DFT results

formula	symmetry	case	functional	remark	highest Γ-point phonon frequency [cm^-1]	lab value
HfO2	P42/nmc	-2.4% biaxial strain in the (001) plane	r²SCAN	without LO-TO splitting	740	unstrained HfO2 (P21/c): highest zone-centre phonon 773 cm⁻¹ (Raman scattering)